Calculated properties

## CrW3 (space group No. 225)
GGA-PBEsol results
density of states within about 0.4 eV of the Fermi level: 0.566 states/eV per atom
shear modulus (Hill average): 143.2 GPa
Young's modulus (Hill average): 372.1 GPa
highest zone-centre vibration of the computed cell: 252.6 cm⁻¹
energy of mixing from Cr and W in the Im-3m structure: 63.03 meV/atom
Poisson's ratio (Hill average): 0.299

## rock-salt ZrN (space group Fm-3m)
DFT-LDA results
density of states within about 0.4 eV of the Fermi level: 0.318 states/eV per atom

## AlB2-type scandium diboride (space group No. 191)
TPSS results
density of states within about 0.4 eV of the Fermi level: 0.285 states/eV per atom

## simple cubic bismuth
WC results
remark: doubtful
density of states within about 0.4 eV of the Fermi level: 0.608 states/eV per atom

## alpha-aluminum
GGA-PBE results
density of states within about 0.4 eV of the Fermi level: 0.423 states/eV per atom

## pyrite-type gold diantimonide, P = 4 GPa
GGA-PBEsol results
density of states within about 0.4 eV of the Fermi level: 0.392 states/eV per atom
shear modulus (Hill average): 31.65 GPa
Young's modulus (Hill average): 86.47 GPa
elastic constant C11: 163.2 GPa
elastic constant C12: 79.74 GPa
elastic constant C44: 26.27 GPa

## L12 ZrAl3 (space group Pm-3m)
LAK results
remark: doubtful
density of states within about 0.4 eV of the Fermi level: 0.419 states/eV per atom

## HfZr3N4 (space group Pm-3m)
WC results
density of states within about 0.4 eV of the Fermi level: 0.321 states/eV per atom

## Mo (space group Im-3m)
GGA-PBE results
density of states within about 0.4 eV of the Fermi level: 0.663 states/eV per atom

## CuAgBr2 (space group No. 123)
GGA-PBEsol results
density of states within about 0.4 eV of the Fermi level: 0.241 states/eV per atom
shear modulus (Hill average): 12.14 GPa
Young's modulus (Hill average): 34.07 GPa
highest zone-centre vibration of the computed cell: 164.5 cm⁻¹
Poisson's ratio (Hill average): 0.403
longitudinal speed of sound in a polycrystal: 3.360 km/s

## D022 tantalum trialuminide
RPBE results
density of states within about 0.4 eV of the Fermi level: 0.198 states/eV per atom

## B1 niobium carbide
PBEsol+SOC results
density of states within about 0.4 eV of the Fermi level: 0.361 states/eV per atom

## rock salt scandium arsenide (space group No. 225)
DFT-LDA results
density of states within about 0.4 eV of the Fermi level: 0.154 states/eV per atom
shear modulus (Hill average): 60.10 GPa
Young's modulus (Hill average): 150.0 GPa
elastic constant C11: 228.3 GPa
elastic constant C12: 34.59 GPa
elastic constant C44: 43.22 GPa

## body-centered cubic tantalum
r2SCAN meta-GGA results
density of states within about 0.4 eV of the Fermi level: 1.252 states/eV per atom

## KBa3 (space group No. 225)
DFT-LDA results
density of states within about 0.4 eV of the Fermi level: 1.554 states/eV per atom
energy of mixing from K and Ba in the Im-3m structure: 125.2 meV/atom

## Fe (space group Fm-3m)
AM05 results
remark: doubtful
density of states within about 0.4 eV of the Fermi level: 1.607 states/eV per atom

## C14 YOs2
GGA-PBEsol results
density of states within about 0.4 eV of the Fermi level: 0.927 states/eV per atom

## RuSiO4 (space group I41md)
DFT-LDA results
density of states within about 0.4 eV of the Fermi level: 0.331 states/eV per atom
energy of mixing from SiO2 and RuO2 in the P42/mnm structure: 80.38 meV/atom

## B2 ruthenium aluminide
r2SCAN meta-GGA results
density of states within about 0.4 eV of the Fermi level: 0.738 states/eV per atom

## NaCl-type lutetium nitride
GGA-PBE results
density of states within about 0.4 eV of the Fermi level: 0.039 states/eV per atom

## Pd3Rh (space group No. 221)
DFT-LDA results
density of states within about 0.4 eV of the Fermi level: 1.665 states/eV per atom

## CaLa3 (space group No. 221)
r²SCAN+D4 results
density of states within about 0.4 eV of the Fermi level: 1.562 states/eV per atom
energy of mixing from Ca and La in the Fm-3m structure: 83.79 meV/atom

## LaRu3B2 (space group No. 191)
LDA (VWN) results
density of states within about 0.4 eV of the Fermi level: 0.746 states/eV per atom

## Ni3PtAl4 (space group No. 229)
SCAN results
density of states within about 0.4 eV of the Fermi level: 0.413 states/eV per atom

## rhodium (Rh) (space group No. 225)
GGA-PBEsol results
density of states within about 0.4 eV of the Fermi level: 1.348 states/eV per atom
shear modulus (Hill average): 174.5 GPa
Young's modulus (Hill average): 437.8 GPa
elastic constant C11: 473.1 GPa
elastic constant C12: 209.0 GPa
elastic constant C44: 210.4 GPa
expt.: shear modulus 149 GPa, Young's modulus 379 GPa (293 K, low reliability), C11 413 GPa (fcc, 300 K), C12 194 GPa (single crystal), C44 184 GPa (single crystal)

## CaPd2P2 (space group Fmmm)
WC results
density of states within about 0.4 eV of the Fermi level: 0.375 states/eV per atom

## titanium aluminide (TiAl) (space group No. 187), (3,3) superlattice
r2SCAN meta-GGA results
density of states within about 0.4 eV of the Fermi level: 0.855 states/eV per atom
Drude plasma energy (mean over directions): 4.390 eV
Drude plasma energy (in the basal plane): 4.887 eV
Drude plasma energy (along c): 3.168 eV
resistivity times mean free path, ρλ (mean over directions): 10.03 10⁻¹⁶ Ω m²
resistivity times mean free path, ρλ (in the basal plane): 8.385 10⁻¹⁶ Ω m²

## RhPt (space group No. 123)
rev-vdW-DF2 results
density of states within about 0.4 eV of the Fermi level: 1.626 states/eV per atom
energy of mixing from Pt and Rh in the Fm-3m structure: -23.05 meV/atom

## ZnCu (space group No. 166)
DFT-LDA results
density of states within about 0.4 eV of the Fermi level: 0.239 states/eV per atom

## AlB2-type tantalum diboride (space group No. 191)
GGA-PBEsol results
density of states within about 0.4 eV of the Fermi level: 0.313 states/eV per atom
shear modulus (Hill average): 212.7 GPa
Young's modulus (Hill average): 522.4 GPa
elastic constant C11: 630.2 GPa
elastic constant C12: 144.0 GPa
elastic constant C13: 215.4 GPa
expt.: shear modulus 228 GPa (powder), Young's modulus 551 GPa (powder)

## δ-titanium hydride (space group No. 225)
GGA-PBEsol results
density of states within about 0.4 eV of the Fermi level: 0.458 states/eV per atom
elastic constant C11: 127.6 GPa
elastic constant C12: 164.8 GPa
elastic constant C44: -13.63 GPa

## Mg4Ag4Bi3Sb (space group No. 215)
GGA-PBEsol results
density of states within about 0.4 eV of the Fermi level: 0.220 states/eV per atom
highest zone-centre vibration of the computed cell: 184.3 cm⁻¹
energy of mixing from MgAgSb and MgAgBi in the F-43m structure: 1.994 meV/atom